Simulation summary

Measurements on Cu2O (Pn-3m) at ambient pressure find a volume of 12.96 Å³/atom (diffraction). cuprite Cu2O (at 20 GPa) was studied in rigid-ion Morse (force field), where its atomic volume equals 12 Å³/atom. Within AM05, B2 RhZn is found to have an atomic volume of 13 Å³/atom. Within PET-OMAD-S (machine-learned potential), NbP (I41md) (at 6 GPa) is found to have an atomic volume of 15 Å³/atom. Within r²SCAN, orthorhombic CNbSiW (Pmm2, No. 25) is found to have an atomic volume of 14 Å³/atom. Within PBEsol, trigonal CN2NbZr2 (P3m1, No. 156) is found to have an atomic volume of 12 Å³/atom. Experiment gives Cl6Cs2Pt (Fm-3m) a volume of 29.35 Å³/atom (diffraction). Within LAK, vacancy-ordered double perovskite Cl6Cs2Pt (Fm-3m, No. 225) is found to have an atomic volume of 30 Å³/atom. In the lab, V (Im-3m) shows a volume of 13.82 Å³/atom (diffraction). body-centered cubic V was studied in SevenNet-0 (machine-learned potential), where its atomic volume equals 13 Å³/atom. In experiments on Mg2Sb2Sr (P-3m1), the volume is 29.96 Å³/atom (diffraction). Within PET-OMat-S+D3(BJ) (machine-learned potential), trigonal Mg2Sb2Sr (P-3m1, No. 164) is found to have an atomic volume of 29 Å³/atom. Experimentally, InLi (Fd-3m) has a volume of 19.53 Å³/atom (diffraction). Within r²SCAN, cubic InLi (Pm-3m, No. 221) is found to have an atomic volume of 19 Å³/atom. zinc-blende AlP (F-43m, No. 216) (+2% biaxial strain in the (001) plane) was studied in PBEsol, where its atomic volume equals 21 Å³/atom. Within PBEsol, rhombohedral LuSe2Tl (R-3m, No. 166) is found to have an atomic volume of 27 Å³/atom. In the lab, LaI (P63/mmc) shows a volume of 32.46 Å³/atom (diffraction). Within PBEsol, LaI (P63/mmc) is found to have an atomic volume of 31 Å³/atom. In the lab, GaP (F-43m) at ambient pressure shows a volume of 20.24 Å³/atom (diffraction). Within LDA, GaP (at 8 GPa) is found to have an atomic volume of 19 Å³/atom. cubic MoNbNiW (F-43m, No. 216) was studied in PBEsol, where its atomic volume equals 15 Å³/atom. Within PET-MAD-S 1.6 (machine-learned potential), trigonal ordered W0.5Mo0.5Ge0.5Si0.5 (P3m1, No. 156) is found to have an atomic volume of 15 Å³/atom. When OZn (P63mc) at ambient pressure is measured, the volume is 11.90 Å³/atom (298 K, diffraction). rock-salt OZn (at 3 GPa) was studied in PBEsol, where its atomic volume equals 10 Å³/atom. HfMoWC2 (R3m) was studied in PBEsol, where its atomic volume equals 12 Å³/atom. In experiments on Pd (Fm-3m) at ambient pressure, the volume is 14.71 Å³/atom (diffraction). Within PET-MAD-S 1.6 (machine-learned potential), Pd (at 15 GPa) is found to have an atomic volume of 14 Å³/atom. Within PBEsol, tetragonal ordered Ti0.5Hf0.5C (P4/mmm, No. 123) is found to have an atomic volume of 11 Å³/atom. In the lab, K2Te (Fm-3m) at ambient pressure shows a volume of 45.15 Å³/atom (diffraction). antifluorite K2Te (at 3 GPa) was studied in PBEsol, where its atomic volume equals 38 Å³/atom. Within r²SCAN, trigonal ordered AlP0.5As0.5 (P3m1, No. 156) (-1.2% biaxial strain in the (11-20) plane) is found to have an atomic volume of 21 Å³/atom. When F2Zn (P42/mnm) at ambient pressure is measured, the volume is 11.56 Å³/atom (diffraction). Within PBE, rutile F2Zn (at 16 GPa) is found to have an atomic volume of 11 Å³/atom. In experiments on KSbZn (P63/mmc), the volume is 31.24 Å³/atom (diffraction). hexagonal KSbZn (P-6m2, No. 187) was studied in PBEsol, where its atomic volume equals 31 Å³/atom. RbO3Br (R3m) (-1% biaxial strain in the (0001) plane) was studied in WC, where its atomic volume equals 18 Å³/atom.